Calculated properties

## aluminum nitride AlN
PBEsol results
second-order elastic constant C$_{13}$: 105.9 GPa
second-order elastic constant C$_{33}$: 356.5 GPa
second-order elastic constant C$_{44}$: 112.0 GPa
Poisson's ratio (Hill): 0.251
Vickers hardness (empirical model): 18.16 GPa
polycrystalline longitudinal sound velocity: 10.54 km/s
measured: C13 99 GPa, C33 388.5 GPa (single crystal, 300 K), C44 118 GPa, Poisson's ratio 0.24 (ceramic), Vickers hardness 12 GPa (ceramic, hot-pressed), longitudinal speed of sound 10.92 km/s (single crystal, average of measured single-crystal elastic constants)

## Pb2FeTaO6 (space group P4/mmm)
PBEsol results
remark: not the ground state
second-order elastic constant C$_{13}$: 89.61 GPa
second-order elastic constant C$_{33}$: 147.6 GPa
second-order elastic constant C$_{44}$: 72.04 GPa
largest atomic spin magnetic moment: 2.938 Bohr magnetons
measured: Pb2FeTaO6 (alloy, R3m): ordered moment 3.08 μB (for Fe, 10 K, neutron powder diffraction)

## GeSe$_{2}$ (space group P$\bar{3}$m1)
rev-vdW-DF2 results
second-order elastic constant C$_{13}$: 20.95 GPa
second-order elastic constant C$_{33}$: 26.46 GPa
second-order elastic constant C$_{44}$: 9.23 GPa
Poisson's ratio (Hill): 0.297

## Al$_{2}$PAs (space group R3m)
PBE results
second-order elastic constant C$_{13}$: 37.62 GPa
second-order elastic constant C$_{33}$: 148.8 GPa
second-order elastic constant C$_{44}$: 38.11 GPa
Poisson's ratio (Hill): 0.258
Vickers hardness (empirical model): 6.509 GPa
polycrystalline longitudinal sound velocity: 6.650 km/s

## Sn$_{3}$S$_{4}$Se$_{2}$ (space group P$\bar{3}$m1)
PBE+D3(BJ) results
second-order elastic constant C$_{13}$: 14.64 GPa
second-order elastic constant C$_{33}$: 29.87 GPa
second-order elastic constant C$_{44}$: 11.07 GPa
Poisson's ratio (Hill): 0.241

## Li$_{2}$SbPO$_{6}$ (space group R$\bar{3}$)
PBEsol results
second-order elastic constant C$_{13}$: 132.1 GPa
second-order elastic constant C$_{33}$: 281.1 GPa
second-order elastic constant C$_{44}$: 144.0 GPa
Poisson's ratio (Hill): 0.229
polycrystalline longitudinal sound velocity: 8.269 km/s
transverse acoustic velocity v$_{T}$ in polycrystalline form: 4.901 km/s

## TiSSe (space group P3m1)
PBE+D3(BJ) results
second-order elastic constant C$_{13}$: 15.06 GPa
second-order elastic constant C$_{33}$: 52.67 GPa
second-order elastic constant C$_{44}$: 20.31 GPa

## LaLuAl2O6 (space group P-3m1)
PBEsol results
second-order elastic constant C$_{13}$: 151.6 GPa
second-order elastic constant C$_{33}$: 272.1 GPa
second-order elastic constant C$_{44}$: 118.2 GPa
Poisson's ratio (Hill): 0.328
polycrystalline longitudinal sound velocity: 6.457 km/s
transverse acoustic velocity v$_{T}$ in polycrystalline form: 3.269 km/s